Simulation summary

We ran r2SCAN on Ga7Sn8WF40 [P-1] (remark: the magnetic order is undecided) and found that its highest magnetic moment on any atom is 1.44 Bohr magnetons, its spontaneous magnetization is 0.04 T and its FM stabilisation energy against the most favourable competing order is 0.0 meV per magnetic atom. When Ga2GeO5 [Pnnm] is calculated with r2SCAN, the r2SCAN electronic dielectric constant is 3.28. When NaBa3SbO6 [R-3c] is calculated with HSE06, the magnetization M is 0.0 Bohr magnetons per atom. We ran r²SCAN+rVV10 on KSbSe2 [P-1] and found that its crystallographic density Dx is 4.37 g/cc, its signed distance to the hull of all other phases (positive above) is -19 meV per atom and its cohesive energy per atom is 3.09 eV/atom. When the (310) surface of Th5Rh2 [C2/c] is calculated with r2SCAN, the surface energy per unit area is 1.3 J m-2. We ran PBEsol on the (30-31) face of Hf3Cu4Si2 [P-62m] and found that its surface energy per unit area is 2.3 J m-2. We ran r2SCAN on BaAu2Ge2 [I4/mmm] and found that its magnetization M is 0.0 Bohr magnetons per atom. We ran r2SCAN on CrAlSi [I4mm] (remark: the magnetic order is undecided) and found that its magnetization M is 0.0 Bohr magnetons per atom. We ran the study of doping limits (r²SCAN, against HSE06's band edges) on yellow-phase CsSnI3 and found that its p-type Fermi-level pinning energy above the valence-band maximum is 0.36 eV. When NbS3-I [P-1] is calculated with vdW-DF3-opt2, the crystallographic density Dx is 4.15 g/cc and the signed distance to the hull of all other phases (positive above) is 37 meV per atom. Experiment gives it a density of 4.143 g/cm³ (distorted ZrSe3 type). We ran r²SCAN, harmonic on Ni5Si3 [P6_3/mcm] and found that its lowest Γ-point optical phonon frequency (r2SCAN, negative if imaginary) is 84 cm-1, its frequency of the top phonon branch at Γ at the r2SCAN level, ignoring LO-TO splitting is 460 cm-1, its DFT (r2SCAN) frequency of the lowest-lying period-doubling lattice mode (imaginary taken as negative) is 55 cm-1, its largest imaginary phonon frequency (r2SCAN, given as negative, 0 if none) is 0 cm-1, its maximum phonon energy ħω_max (r²SCAN) is 460 cm-1 and its first moment of the normalized r2SCAN phonon density of states is 236 cm-1. We ran r2SCAN on Ba4PtO6 [R-3c] and found that its bulk modulus is 86 GPa. When Cu64B [Fm-3m] (non-spin-polarized) is calculated with r2SCAN, the formation enthalpy is 0.0 eV/atom. We ran r2SCAN on a neutral O vacancy in BiTa3O9 [Pnma] (O-rich) and found that its E_form is 4.6 eV. We ran r2SCAN on Ta2Nb3B6 [Cmmm] and found that its formation enthalpy is -0.9 eV/atom. We ran r2SCAN on orthorhombic La2CoO4 [Cmce] and found that its elongation of the Wulff shape is 1.09, its equilibrium crystal shape (ECS) flatness is 1.06, its proportion of the equilibrium particle surface occupied by the dominant facet type is 32 %, its Wulff-averaged surface energy is 1.02 J m-2, its 5 nm particle formation energy is -2.834 eV/atom and its equilibrium morphology sphericity is 0.95. When the (101) surface of Zn3Mo2O9 [P21/m] is calculated with the study of adsorption in HSE06+D4 (starting from r²SCAN's structures), the adsorption energy E_ads of OH calculated using HSE06 with the D4 dispersion correction is 2.26 eV. When Hf4NbN4 [I4/m] is calculated with r2SCAN, the crystallographic density Dx is 12.67 g/cc, the signed distance to the hull of all other phases (positive above) is 49 meV per atom, the cohesive energy per atom is 7.33 eV/atom and the density of states at the Fermi level is 0.31 per eV per atom. When MgZr2 [R-3m] is calculated with r2SCAN, the shear elastic modulus is 45 GPa and the modulus of elasticity in tension is 112 GPa. We ran r2SCAN on the (116) face of PrNi2Ge2 [I4/mmm] (non-spin-polarized) and found that its surface energy per unit area is 1.3 J m-2. When BaGa2GeS6 [P1] is calculated with HSE06, the calculated direct gap Eg^dir is 3.86 eV and the calculated E_gap with SO coupling is 3.75 eV. As measured, BaGa2GeS6 (alloy, R3) has a band gap of 3.23 eV. As measured, BaGa2GeS6 (trigonal, R3) has a band gap of 3.23 eV. When the (11-22) face of Hf5Sb3 [P6_3/mcm] is calculated with r2SCAN, the surface energy per unit area is 1.1 J m-2. We ran r2SCAN on hexagonal perovskite Ba3NiIr2O9 and found that its highest magnetic moment on any atom is 1.73 Bohr magnetons, its spontaneous magnetization is 0.34 T, its unsigned degree of spin polarisation at EF is 100 % and its FM stabilisation energy against the most favourable competing order is 20 meV per magnetic atom. When Hg7In32TcSe24 [P1] is calculated with r²SCAN+rVV10, the formation enthalpy is -0.4 eV/atom.